Computed values

formula, space group, system, theory, result, experiment
defect chalcopyrite Ga2HgSe4, I-4, based on the r²SCAN-rVV10 crystal structure, QSGW, calculated smallest valence-to-conduction band separation at the same k-point 2.48 eV, "smallest direct gap = 1.95 eV (thiogallate, 300 K, optical)"
AlH3, R-3c, -, SCAN, length of lattice vector a 4.415 Å; c 11.728 Å, "a = 4.449, c = 11.804 Å (powder)"
rutile SnO2, P42/mnm, -, DFT (r2SCAN), E_coh 4.85 eV atom⁻¹, cohesive energy = 1381.1 kJ/mol (atomisation enthalpy at 298 K)
Zn3P2S8, P-4n2, -, LAK, length of lattice vector a 7.894 Å; c 9.237 Å, "a = 7.823, c = 9.053 Å (diffraction)"